Q: What does HISS give for TiRh2Al3 (P4/mmm) (+1.5% biaxial strain in the (001) plane, other dimensions held) (remark: without LO-TO splitting)?
A: The ω_max(Γ) is 399 cm-1.

Q: What does r2SCAN+D3(BJ)-ATM give for rubidium bisulfide (RbHS) (#63) (remark: without LO-TO splitting)?
A: The ω_max(Γ) is 2636 cm-1.

Task: estimate the PET-OMat-S (machine-learned potential) result for Ca2MgNSb (P4/mmm) (remark: without LO-TO splitting).
Answer: ω_max(Γ) 442 cm-1

Task: estimate the r²SCAN result for Mg5CdS2Se2Te2 (#1) (fixed Mg5ZnS2Se2Te2 cell) (remark: without LO-TO splitting).
Answer: ω_max(Γ) 357 cm-1

Task: estimate the r²SCAN result for molybdenum monophosphide (MoP) (#187) ((11-20)-plane biaxial strain: -1.5%) (remark: without LO-TO splitting).
Answer: ω_max(Γ) 424 cm-1
When unstrained MoP (P-6m2) is measured, the highest zone-centre phonon is 409 cm⁻¹ (single crystal, Raman at room temperature).

Task: estimate the r²SCAN result for NbCoPtSi2 (I-4m2) (remark: without LO-TO splitting).
Answer: ω_max(Γ) 575 cm-1

Q: What does rVV10 give for MgAu2F8 (#12) ((001)-plane biaxial strain: -3%) (remark: without LO-TO splitting)?
A: The ω_max(Γ) is 607 cm-1.

Task: estimate the GGA-PBEsol result for Ti5In (P-62m) (+1% biaxial strain in the (0001) plane, other dimensions held) (remark: without LO-TO splitting).
Answer: ω_max(Γ) 244 cm-1